Zr₂Ti₂CN₃ in R3̄m, #166, -0.75% biaxial strain in the (0001) plane | MACE-MPA-0 (machine-learned potential) | strain energy: 1.820 meV per atom | half-trace of the in-plane stress tensor (compression negative): -3.544 GPa
AgH₂OCl in Cmcm, #63 | SCAN (remark: doubtful: it includes the strain energy of another functional's geometry) | E_f: -0.82 eV/atom
Na₂Tl₃MnF₉ in Pmc2₁, #26 | PBE+U | magnetic moment per atom: 0.20 Bohr magnetons per atom
BaCo2As2 in I4/mmm | DFT-PBE | cell volume per atom: 20.3 Å3/atom
Sr2AlTaSe6 in C2/m | DFT-PBEsol | E_f: -1.15 eV/atom
Zr₃Si₅C₈ in P3m1, #156 | DFT-HSE06 | computed lowest direct bandgap: 1.543 eV
Zr₂WMoN₄ in Cm, #8 | r2SCAN+rVV10 (remark: doubtful: the average over energy may be far from the value at the Fermi level itself, and can even change the other way) | mean density of states in a window of roughly ±0.2 eV centred on E_F: 0.288 states/eV per atom
magnesium antimonide in P3̄m1, #164 | DFT-PBEsol | lowest optical-branch frequency at the BZ center (negative for an imaginary mode): 75.16 cm-1
La₃FeAl₂O₉ in P4/mmm, #123 | DFT-PBE | magnetic moment per atom: 0.15 Bohr magnetons per atom
rock-salt scandium monosulfide in Fm3̄m, #225, +4.5% biaxial strain in the (111) plane | DFT-PBE | unit cell dimension a: 5.307 Å | mass density: 3.440 g cm⁻³ | average nearest-neighbor distance: 2.654 Å | minimum distance from Sc to its nearest neighbors: 2.654 Å | longest center-to-vertex distance in the Sc coordination polyhedron: 2.654 Å | relative change in the (111) interplanar spacing: -4.349 % [experimental value: unstrained ScS (Fm-3m): a = 5.172 Å (300 K, powder X-ray diffraction), density = 3.59 g/cm³ (pycnometry)]
Sm-type lithium metal, -1% uniaxial strain along [0001] | DFT-PBEsol | mean density of states in a window of roughly ±0.2 eV centred on E_F: 0.494 states/eV per atom | mean Fermi speed: 7.645 10⁵ m/s
rock-salt TiN in Fm-3m, -2% uniaxial strain along [001] | DFT (LDA) (remark: without LO-TO splitting) | highest-frequency Γ mode without LO–TO splitting: 618 cm-1
BaPbHf₂O₆ in Pmm2, #25, +2.4% uniaxial strain along [001] | HSE06@PBE | computed bandgap energy: 4.95 eV
Hf₂PtNiSi₂ in P2₁/m, #11 | DFT-PBE | E_f: -1.01 eV/atom
AgNaBr2 in R-3m | DFT-PBEsol | cell volume per atom: 24.4 Å3/atom
CrCoAs in P4/nmm, #129, +1.5% biaxial strain in the (001) plane | DFT (LDA) | magnetic moment per atom: 0.64 Bohr magnetons per atom